First-principles data

DD-RSH-CAM run on delafossite CuGaO2 (R-3m) finished: computed E_g (DD-RSH-CAM) = 3.26 eV; vs experimental value: band gap = 2.55 eV (powder, optical absorption)
hybrid DFT (HSE06) run on copper monochloride-IV finished: computed bandgap = 2.2 eV; vs experimental value: CuCl (F-43m): band gap = 3.4 eV (direct)
DFT (r2SCAN) run on H4InO4Rb (I-4) finished: density = 3.46 g/cm³, formation energy with respect to competing phases = 98 meV/atom, atomization energy per atom = 3.69 eV/atom
r2SCAN+rVV10 run on AlCu3Se4Tl2 (P42/mcm) finished: mean atomic volume = 22 A^3/atom
hybrid DFT (HSE06) run on Ag4BaS3 (Cmcm) finished: computed minimum vertical gap between the valence and conduction bands = 1.82 eV
PBEsol run on Si: the Si(001) surface with 2 Ge, 1 Si and 2 H added, structure c84166 finished: total energy change from the initial state = -0.98 eV
DFT (r2SCAN) run on lithium cesium tungstate (F-43m) finished: highest hole effective mass in any crystal direction = 3.85 m0, splitting between the top two valence bands at the VBM = 0.46 eV, smallest splitting between the lowest and next conduction bands near the conduction band minimum = 0.61 eV, minimum energy spacing between the highest and second-highest valence bands near the band edge = 0.00 eV
r2SCAN+rVV10 run on GeInLiO4 (010) (Pnma) finished: semi-local DFT ionization potential (IP) = 7.38 eV, electron affinity χ from a semilocal functional = 4.21 eV